Simulation summary

formula & space group & system & theory & remark & result & experiment \\
\hline
Hf2Nb2C3 & C2/m & - & PET-MAD-S 1.6 (machine-learned potential) & - & Voigt–Reuss–Hill shear modulus 133.9 GPa; VRH Young's modulus 326.6 GPa; polycrystalline Poisson's ratio ν (Hill average) 0.220; longitudinal sound speed in the polycrystalline material 6.019 km/s; speed of sound (shear waves, polycrystal) 3.608 km/s; Debye temperature from elastic constants 501.0 K & - \\
Nb3Al & P4/mmm & - & r2SCAN & - & incompressibility 165 GPa & Nb3Al (Pm-3n): bulk modulus = 177 GPa (powder) \\
CuSnBi & Fddd & - & SG4 & doubtful: it includes the strain energy of another functional's geometry & enthalpy of formation 0.02 eV atom⁻¹ & - \\
MgCdB₄ & Cm & - & r2SCAN & - & cell volume per atom 10.3 Å3/atom & - \\
C₆H₂₀Cl₂N₂O₁₀ & C2/c & - & rVV10 & - & lattice parameter a 16.83 Å; length of lattice vector b 7.159 Å; lattice constant c 13.64 Å; ρ 1.730 g/cm³; mean nearest-neighbour (NN) spacing 1.167 Å; conventional unit-cell parameter β 124.9 ° & a = 16.86, b = 7.266, c = 14.453 Å (single crystal, 150 K, single-crystal X-ray diffraction, on the paper's own axes) \\
eriochalcite (H₄CuO₂Cl₂) & - & at 5 GPa & LDA+U & - & reciprocal of the direction-averaged inverse hole effective mass 0.932 m_e; maximum local spin moment 0.627 μB & - \\
SrLa₂Te₂F₄ & I4/mmm & +2% uniaxial strain along [001] & HSE06 & - & cell volume per atom 21.3 Å3/atom & - \\
U₃Si₂C₂ & I4/mmm & - & r2SCAN & doubtful & cell volume per atom 16.5 Å3/atom & - \\